Simulation summary

Pb2BiTaO6 (space group No. 38) was studied in PBEsol, where its atomic volume equals 16.6 Å³/atom. CoAgAlAs (space group Pm) (-1.5% biaxial strain in the (001) plane) was studied in PET-OMat-S (machine-learned potential), where its atomic volume equals 15.5 Å³/atom. Within optB86b-vdW, zinc-blende SiGe (space group No. 216) (+2% uniaxial strain parallel to [111]) is found to have an atomic volume of 21.9 Å³/atom. In4As3Sb (space group No. 8) was studied in PET-OMAD-S (machine-learned potential), where its atomic volume equals 29.8 Å³/atom. When FeCl2 (R-3m) is measured, the volume is 21.91 Å³/atom (diffraction). Within r2SCAN+rVV10, FeCl2 (iron dichloride) (space group No. 166) is found to have an atomic volume of 20.6 Å³/atom. Within LDA, Li3Ag3F5Br (space group No. 156) is found to have an atomic volume of 11.6 Å³/atom. Sr6Ru2ZnO12 (space group No. 12) (under 9 GPa pressure) was studied in PBE, where its atomic volume equals 13.2 Å³/atom. Sr2CaGa3Sn3H3 (space group No. 146) was studied in r2SCAN, where its atomic volume equals 21.5 Å³/atom. Within PBEsol, CdAl2HfO6 (space group No. 164) (biaxially strained by -1.5% in the (0001) plane) is found to have an atomic volume of 11.1 Å³/atom. Within rev-vdW-DF2, Mo4SeTe7 (space group No. 6) (biaxially strained by +3% in the (001) plane) is found to have an atomic volume of 25.9 Å³/atom. Ti3P-type Ta3Si was studied in PET-OMAD-S (machine-learned potential), where its atomic volume equals 16.5 Å³/atom. When unstrained YRh (Pm-3m) is measured, the volume is 19.77 Å³/atom (diffraction). CsCl-type YRh (-1.5% uniaxial strain parallel to [001]) was studied in LDA, where its atomic volume equals 18.9 Å³/atom. In the lab, SnO2 (P42/mnm) shows a volume of 11.92 Å³/atom (diffraction). α-PbO2-type SnO2 (space group Pbcn) was studied in LDA, where its atomic volume equals 11.9 Å³/atom. Within PBEsol, Ru2GeSi (space group No. 4) is found to have an atomic volume of 13.5 Å³/atom. Within PET-OMat-S (machine-learned potential), Ga4PAs2Sb (space group No. 6) (biaxially strained by -0.5% in the (100) plane) is found to have an atomic volume of 24.4 Å³/atom. Au2BrCl (space group No. 109) was studied in r2SCAN+D3(BJ)-ATM, where its atomic volume equals 26.5 Å³/atom. In2Ga2Se3Te (space group No. 156) was studied in LDA, where its atomic volume equals 27.4 Å³/atom. Within rigid-ion Morse (force field), Ti2SnO6 (space group No. 21) is found to have an atomic volume of 20.7 Å³/atom. Ru2NiAl3 (space group No. 47) (+0.75% uniaxial strain parallel to [100]) was studied in r2SCAN+rVV10, where its atomic volume equals 12.7 Å³/atom. AuBiSSe (space group No. 160) was studied in PBEsol, where its atomic volume equals 22.2 Å³/atom. SnGe3Te4 (space group No. 8) (biaxially strained by -1.2% in the (001) plane) was studied in SCAN, where its atomic volume equals 28.1 Å³/atom. Within PBE, YFe6Al6 (space group No. 71) is found to have an atomic volume of 14.1 Å³/atom. Within SevenNet-l3i5 (machine-learned potential), Zr2NO (space group R-3m) is found to have an atomic volume of 12.3 Å³/atom. Within PBE, In2AlP3 (space group No. 156) is found to have an atomic volume of 24.5 Å³/atom. Re3MoO12 (space group No. 123) was studied in PET-MAD-S 1.6 (machine-learned potential), where its atomic volume equals 13.2 Å³/atom. Cd2MnTe3 (space group No. 8) (+3% uniaxial strain parallel to [010]) was studied in PBEsol, where its atomic volume equals 32.5 Å³/atom. Within PBE, GeSi5N8 (space group No. 6) (biaxially strained by -3% in the (001) plane) is found to have an atomic volume of 10.5 Å³/atom. Measurements on AgGaS2 (I-42d) find a volume of 21.30 Å³/atom (diffraction). Within PET-OMAD-S (machine-learned potential), AgGaS2 (space group P-4m2) is found to have an atomic volume of 20.9 Å³/atom. NbSi6C5Ge2 (space group No. 160) was studied in PET-OMAD-S (machine-learned potential), where its atomic volume equals 13.3 Å³/atom. Within PBEsol, CoPtNi (space group No. 156) (+0.75% uniaxial strain parallel to [11-20]) is found to have an atomic volume of 12.3 Å³/atom. Within SevenNet-l3i5+D3(BJ) (machine-learned potential), ScAlN2 (space group P3m1) (+1.5% uniaxial strain along [0001]) is found to have an atomic volume of 12.4 Å³/atom. Mg2PdZn (space group No. 123) (-1% uniaxial strain parallel to [110]) was studied in PET-OMat-S (machine-learned potential), where its atomic volume equals 16.9 Å³/atom.